First-principles data

DyMn2Ge2 (space group I4/mmm) was studied in HSEsol, where its DOS near EF (about ±0.2 eV) equals 0.375 states/eV per atom, its spin polarization around the Fermi energy equals -36.44 % and its largest atomic spin magnetic moment equals 5.062 μB. Experimentally, it has an ordered moment of 10.2 μB (for Dy, neutron diffraction).
Neutral V_B in Zr4BN3 (space group Pm-3m) (32-atom cell, from the pure elements) was studied in HSE06 (remark: doubtful: it includes the strain energy of another functional's geometry), where its formation enthalpy equals 0.74 eV.
Within r2SCAN, TaWCo6 (space group Pmm2) is found to have a magnetic moment per atom of 0.75 μB/atom.
Neutral Ni_Cu in Ru2NiCuAl2 (space group P4mm) (24-atom cell, from the pure elements) was studied in r2SCAN, where its formation enthalpy equals -0.11 eV.
Within PBEsol, the CoPtNi2 (1 0 0) surface (space group I4/mmm) (7.2 Å film) is found to have an E_vac − EF of 5.10 eV.
Within HSE06, the SrMgAu (0 1 0) surface (space group Pnma) (4.5 Å film) is found to have a calculated energy gap of 0.00 eV.
the hexagonal LaH3O3 (0001) surface (space group P63/m) (5.7 Å film) was studied in HISS, where its calculated min. direct gap equals 6.249 eV.
Within r2SCAN, S substituting for O in La2BiO2 (space group I4/mmm) (1 in 10) is found to have a DOS near EF (about ±0.4 eV) of 0.176 states/eV per atom.
Within PBEsol, neutral V_Ba in BaCu2S2 (space group Pnma) (40-atom cell, from the pure elements) is found to have a formation enthalpy of 4.30 eV.
the Hf2GaN (11-20) surface (space group R-3m) (6.4 Å film) was studied in HSE06, where its DOS near EF (about ±0.2 eV) equals 0.446 states/eV per atom.
Within HSE06, the AgBSe2 (1 1 0) surface (space group I-42d) (4.0 Å film) is found to have a γ_surf of 0.11 J m⁻².
Within rVV10, a 2D sheet of Zr2VS4Te2 (space group Cm) (1 layer) is found to have a calculated energy gap of 0.00 eV.